{"formula": "orthorhombic AgAlS2", "sg": "#33", "case": "at 6 GPa", "xc": "r²SCAN+D4", "calculated lowest direct bandgap [eV]": 2.962, "expt.": "AgAlS2 (I-42d) at ambient pressure: band gap = 3.19 eV (single crystal, 300 K, thermoreflectance)"}
{"formula": "tetragonal Mn2CoZn", "sg": "#99", "case": "-1.5% biaxial strain parallel to (100)", "xc": "rev-vdW-DF2", "net spin moment [μB per atom]": 1.61}
{"formula": "cubic ScNi4Cu", "sg": "#216", "case": "at 2 GPa", "xc": "MACE-MPA-0 (machine-learned potential)", "volume [Å³/atom]": 12.6}
{"formula": "Ti3Mo3PtAl", "sg": "R3", "xc": "rev-vdW-DF2", "volume [Å³/atom]": 15.6}